DFT results

| formula | space group | system | method | remark | result | experiment |
|---|---|---|---|---|---|---|
| Li2Ta2Se3S | P3m1, no. 156 | - | CAM-B3LYP | - | calculated bandgap 3.26 eV | - |
| La2Mg6SiGe | Amm2 | - | DFT-r2SCAN | - | theoretical density 3.565 g/cm3; mean NN distance 2.819 Å; cell parameter a 6.208 Å; lattice parameter b 6.210 Å; unit cell dimension c 12.67 Å; mean radius of the first coordination shell around the magnesium site 2.883 Å | - |
| Al2TeSe | Ima2, no. 46 | - | DFT-PBEsol | - | ΔHf -0.29 eV atom⁻¹ | - |
| SrZn5 | F-43m, no. 216 | - | HISS | - | calculated bandgap 0.00 eV | - |
| Co3Pd | Pmmn, no. 59 | same cell size and shape as Co3Ni | PBEsol+DMFT | - | calculated bandgap 0.00 eV | - |
| Ti3GeO | Pm-3m, no. 221 | - | SevenNet-0 (machine-learned potential) | - | atomic volume 13.3 Å3/atom | - |
| CuAsSe4 | C2/m, no. 12 | applied [100]–[010] shear of +1.8% | BEEF-vdW | - | electronic density of states near the Fermi level (within about 0.2 eV) 0.517 states/eV per atom | - |
| RhAuCu4 | Pmmm, no. 47 | - | PET-OMAD-S (machine-learned potential) | - | ΔHf 0.03 eV atom⁻¹ | - |
| GeSiO3 | Pm-3m, no. 221 | - | TM | - | median of the energy distribution of optical transitions 5.858 eV | - |
| Ca3Mn2CoRu3P6 | F222, no. 22 | - | DFT-r2SCAN | - | calculated bandgap 0.00 eV | - |
| C5H4I2OS2 | C2/c | - | HSE06+D3(BJ) | - | lowest Γ-point phonon frequency excluding acoustic modes (imaginary reported as negative) 36.78 cm-1 | - |
| Cu2NiSiSe4 | Pmn21, no. 31 | - | DFT-PBEsol | - | net magnetic moment μ 0.08 μ_B/atom | - |
| lanthanum ferrite | Imma, no. 74 | - | vdW-DF-C09 | - | max. atomic spin moment ms 3.612 μB | LaFeO3 (orthorhombic perovskite, Pnma): ordered moment 4.6 μB (for Fe) |
| PdAuSb2 | P-3m1, no. 164 | pressure: 2 GPa | DFT (LDA) | - | atomic volume 20.8 Å3/atom | - |
| MnFeNi4 | Pmmm, no. 47 | - | DFT-r2SCAN | - | net magnetic moment μ 1.44 μ_B/atom | - |
| Zr3ZnIn2 | P4/mmm, no. 123 | - | DFT-HSE06 | - | electronic density of states near the Fermi level (within about 0.2 eV) 0.464 states/eV per atom | - |
| Nb3Pb2 | P4/mbm, no. 127 | - | r²SCAN-L | - | electronic density of states near the Fermi level (within about 0.2 eV) 0.744 states/eV per atom | - |
| TiInBr6 | R-3 | - | DFT-HSE06 | - | electronic density of states near the Fermi level (within about 0.2 eV) 0.249 states/eV per atom | - |
| Ga2AlP3 | Cm, no. 8 | -1% (010) biaxial strain | PET-OMAD-S (machine-learned potential) | - | strain energy per atom 1.991 meV per atom; average in-plane stress (σxx + σyy)/2 (tensile > 0) -1.594 GPa | - |
| PbSn2Se3 | Immm, no. 71 | - | DFT-r2SCAN | - | cell parameter a 4.289 Å; lattice parameter b 6.072 Å; unit cell dimension c 12.88 Å; theoretical density 6.745 g/cm3; mean NN distance 3.008 Å; shortest Se–neighbor distance in the first coordination shell 2.996 Å | - |
| TiNi3 | Pmmn | - | DFT (LDA) | - | reflectivity R(λ = 589 nm) 59.60 %; optical constant n at 589 nm 4.362; k (589 nm) 3.800; optical constant n at 193 nm 0.910; k (193 nm) 1.883 | - |
| LaNiO2 | P4/mmm, no. 123 | - | DFT (LDA) | - | calculated bandgap 0.00 eV | - |
| C14H10N4O4 | P-1, no. 2 | under uniaxial strain of -2.4% in the [100] direction, other dimensions fixed | r²SCAN+D3(BJ) | - | mean NN distance 1.139 Å; shortest C–neighbor distance in the first coordination shell 1.079 Å; maximum first-shell bond length around carbon 1.424 Å | - |
| Ga2ClBr5 | Pm | - | GW (G0W0 from r²SCAN) | doubtful: differences from other cells or methods may come from unequal k-meshes, smearings or other settings | calculated bandgap 6.41 eV | - |
| Ba3PbSn2O9 | P-3m1 | - | MACE-MPA-0 (machine-learned potential) | - | atomic volume 15.2 Å3/atom | - |
| Y2Ni4AlGe3 | P-4m2, no. 115 | uniaxial [100] strain of -3% | DFT-PBEsol | - | electronic density of states near the Fermi level (within about 0.2 eV) 0.632 states/eV per atom; strain energy per atom 6.443 meV per atom; σ (uniaxial, tension positive) -4.365 GPa | - |
| MnRuSi | Cm | - | SevenNet-l3i5 (machine-learned potential) | - | ΔHf -0.40 eV atom⁻¹ | - |
| IrAl8 | I4/mmm, no. 139 | pressure: 10 GPa | mBEEF | - | electronic density of states near the Fermi level (within about 0.2 eV) 0.389 states/eV per atom | - |
| manganese aluminum | Pm-3m, no. 221 | +1% (110) biaxial strain | PBEsol+DMFT | - | largest long-lived d-shell local moment in the paramagnetic state 2.521 μB; highest instantaneous on-site magnetic moment of the d electrons 2.937 μB | - |
| RuPd3Ni2Si3 | Amm2, no. 38 | - | DFT-r2SCAN | - | cell parameter a 3.604 Å; lattice parameter b 10.44 Å; unit cell dimension c 6.214 Å; theoretical density 8.838 g/cm3; mean NN distance 2.358 Å | - |
| Si3H10Cl2N2O4 | P-1 | - | DFT (LDA) | - | average electron effective mass 1.43 m_e | - |
| calcium disulfide | Pa-3, no. 205 | - | vdW-DF-C09 | without LO-TO splitting | top zone-centre optical mode 466 cm-1 | - |